{"formula": "In2Sn", "sg": "Fm-3m", "xc": "SCAN", "V/N [Å^3/atom]": 30}
{"formula": "cubic lanthanum gallate", "xc": "mBEEF", "V/N [Å^3/atom]": 12, "measured": "LaGaO3 (Pnma): volume = 11.78 Å³/atom (diffraction)"}
{"formula": "Rb2Sb2OSe3", "sg": "P1", "xc": "MACE-MPA-0 (machine-learned potential)", "V/N [Å^3/atom]": 36}
{"formula": "Zr₃CdN", "sg": "Cmcm", "xc": "DFT (PBEsol)", "V/N [Å^3/atom]": 18}
{"formula": "Bi₂FeO₆", "sg": "Pnnm", "xc": "DFT (PBEsol)", "V/N [Å^3/atom]": 14}
{"formula": "Sc₃Si", "sg": "Pm-3m", "xc": "DFT (PBEsol)", "V/N [Å^3/atom]": 19}
{"formula": "AlCoFe", "sg": "I4mm", "xc": "BEEF-vdW", "V/N [Å^3/atom]": 12}
{"formula": "NiAg₉Ta₂", "sg": "I4/mmm", "case": "I4/mmm order with 67% unlike pairs", "xc": "DFT (r2SCAN)", "V/N [Å^3/atom]": 17}
{"formula": "AlGa₅As₄Sb₂", "sg": "P3m1", "xc": "PET-OMat-S (machine-learned potential)", "V/N [Å^3/atom]": 26}
{"formula": "AuScTe₂", "sg": "R-3m", "xc": "r2SCAN+SOC", "V/N [Å^3/atom]": 26}
{"formula": "AlRh₂W", "sg": "P4/mmm", "case": "+2% biaxial strain in the (100) plane", "xc": "DFT (PBEsol)", "V/N [Å^3/atom]": 14}
{"formula": "calcium hydride (CaH₂)", "sg": "Fm-3m", "xc": "DFT (LDA)", "V/N [Å^3/atom]": 12, "measured": "CaH2 (Pnma): volume = 12.25 Å³/atom (150 K, diffraction)"}
{"formula": "Nb₃Si₂", "sg": "P4/mbm", "xc": "optB88-vdW", "V/N [Å^3/atom]": 16}
{"formula": "InTlSe", "sg": "C2/m", "case": "+0.5% biaxial strain in the (001) plane", "xc": "DFT (PBEsol)", "V/N [Å^3/atom]": 28}
{"formula": "Zn₆ScY₅", "sg": "Immm", "xc": "PET-MAD-S 1.6 (machine-learned potential)", "V/N [Å^3/atom]": 22}
{"formula": "Ta₄O₅", "sg": "I4/m", "xc": "DFT (PBEsol)", "V/N [Å^3/atom]": 11}
{"formula": "SnSiC₄N₈", "sg": "P-43m", "xc": "DFT (r2SCAN)", "V/N [Å^3/atom]": 24}
{"formula": "MnFe6", "sg": "C2/m", "case": "+3% uniaxial strain along [010]", "xc": "MEAM (force field)", "remark": "not the ground state", "V/N [Å^3/atom]": 12}
{"formula": "Zn₂Hg₂STe₃", "sg": "R3m", "xc": "DFT (PBEsol)", "V/N [Å^3/atom]": 29}
{"formula": "Cu₃Ag₅", "sg": "I4mm", "xc": "EAM (force field)", "V/N [Å^3/atom]": 15}
{"formula": "Pb2HgSTeSe", "sg": "Cm", "xc": "DFT (r2SCAN)", "V/N [Å^3/atom]": 29}
{"formula": "Pt₃Ge", "sg": "I4/mcm", "case": "at 9 GPa", "xc": "PET-OMat-S (machine-learned potential)", "V/N [Å^3/atom]": 15}
{"formula": "molybdenum tetrabromide (MoBr₄)", "sg": "C2/m", "case": "+1.6% uniaxial strain along [001]", "xc": "rVV10", "V/N [Å^3/atom]": 28}
{"formula": "Pb₂NaRbSb₂", "sg": "P3m1", "xc": "DFT (r2SCAN)", "V/N [Å^3/atom]": 37}